DFT results

| Crystal | Space group | Case | Functional | Remark | Result | lab value |
|---|---|---|---|---|---|---|
| MAX-phase V$_{2}$GaC | - | $\mathrm{Ge_{Ga}}$ center, on 1 of 8 sublattice sites | DFT (LDA) | - | average DOS within approximately ±0.4 eV of the Fermi level 0.598 states/eV per atom | - |
| Al1 Ga4 N2 P3 | R3m | $\mathrm{Ge_{Ga}}$ center (site 3 of 4), on 1 of 12 sublattice sites | DFT-r2SCAN | - | substitution energy E$_{sub}$ 1.61 eV | - |
| La3 Sc1 Zn4 | P4/mmm | - | PET-MAD-S 1.6 (machine-learned potential) | - | bulk modulus B 50 GPa | - |
| roquesite (CuInS$_{2}$) | - | $\mathrm{Zr_{Cu}}$ center, on 1 of 8 sublattice sites | DFT-HSE06 | doubtful: it includes the strain energy of another functional's geometry | substitution energy E$_{sub}$ 1.21 eV | - |
| RuCo2Ni2 | C2/m | (100) surface, 3.6 Å film | DFT-r2SCAN | - | magnetization M 1.20 μ_B/atom | - |
| MgSc4In3 | Pmma | neutral In-on-Sc antisite (site 2 of 2), 32-atom cell | DFT-HSE06 | - | average DOS within approximately ±0.4 eV of the Fermi level 0.521 states/eV per atom | - |
| LuTlS2 | R-3m | (11-20) surface, 3.9 Å film | DFT-PBEsol | - | surface energy σ 0.54 J/m² | - |
| Al1 Au1 Sc1 Zn1(110) surface | F$\bar{4}$3m | 9.1 Å thick film | MGGAC | - | average DOS within approximately ±0.2 eV of the Fermi level 0.396 states/eV per atom | - |
| Cr1 Ge1(10$\bar{1}$0) surface | P6/mmm | 5.7 Å thick film | DFT (LDA) | doubtful | work function Φ 4.41 eV | - |
| Be1 P2(001) surface | P2$_{1}$/c | 10.3 Å thick film | DFT-r2SCAN | - | calculated energy band gap 0.38 eV | - |
| ordered TaW$_{0.5}$Mo$_{0.5}$S$_{4}$ | P3m1 | - | optB88-vdW | - | average DOS within approximately ±0.4 eV of the Fermi level 0.332 states/eV per atom | - |
| Ag1 Al1 S2(010) surface | Pna2$_{1}$ | 3.9 Å thick film | HISS | - | calculated energy band gap 4.35 eV | bulk Ag1 Al1 S2 (I-42d): band gap = 3.19 eV (single crystal, 300 K, thermoreflectance) |
| Ag3 Te1 | Pm$\bar{3}$m | - | DFT-r2SCAN | - | formation energy 0.02 eV atom⁻¹ | - |
| Au5InGe | P4/mmm | Sn substituting for In, 1 in 4 | DFT-r2SCAN | - | lattice constant a 4.382 angstrom; c 6.892 angstrom; average distance from the dopant site to its 12 nearest neighbors 3.020 angstrom; relative change in volume per atom 0.533 % | - |
| MgScZr2 | P4mm | - | DFT-HSE06 | - | calculated energy band gap 0.00 eV | - |
| Pt2Ni | I41/amd | (001) surface, 17.1 Å film | vdW-DF-C09 | - | average DOS within approximately ±0.2 eV of the Fermi level 1.643 states/eV per atom; spin polarization ratio near the Fermi energy -44.01 %; maximum spin magnetic moment on a single atom 0.814 μ_B | - |
| ordered Mg$_{0.2}$Zn$_{0.8}$Rh | P4/mmm | - | PET-OMAD-S (machine-learned potential) | - | Hill shear modulus 77.52 GPa; polycrystalline Young's modulus (Hill) 201.9 GPa; C11 235.5 GPa; C12 139.1 GPa; C13 138.0 GPa; C33 229.5 GPa | - |
| Cl2 Nb1 Se2 | P$\bar{1}$ | - | TASK | doubtful | CBM effective mass 1.52 m₀ | - |
| Cu4 Si2 Ti3 | P$\bar{6}$2m | neutral $\mathrm{Ti_{Cu}}$ center (12-fold site), 27-atom cell, chemical potentials of the pure elements | SevenNet-0 (machine-learned potential) | - | formation energy E$_{f}$ 0.08 eV | - |
| Ir2 Mn1 Ni6(010) surface | P$\bar{1}$ | 8.5 Å thick film | DFT-PBEsol | not the ground state; doubtful: the cell isn't fully relaxed | work function Φ 4.92 eV | - |
| As6 Mo3 Nb1 | Cm | - | optB88-vdW | - | average DOS within approximately ±0.4 eV of the Fermi level 0.441 states/eV per atom | - |
| BaSrNi2Zn2Ge4 | C222 | - | SevenNet-0 (machine-learned potential) | - | formation energy -0.44 eV atom⁻¹ | - |
| Al5 Fe3(110) surface | P4/mmm | 4.1 Å thick film | PET-OMat-S (machine-learned potential) | - | surface energy σ 1.64 J/m² | - |
| ordered LaPd$_{2}$Sb$_{1.5}$As$_{0.5}$ | P$\bar{4}$m2 | neutral $\mathrm{V_{Pd}}$ center (site 2 of 3), cell size N$_{atoms}$ = 30 | PBEsol+DMFT | - | maximum long-time d-shell magnetic moment in the paramagnetic phase 0.015 μ_B; max. d-shell μ$_{inst}$ 0.744 μ_B | - |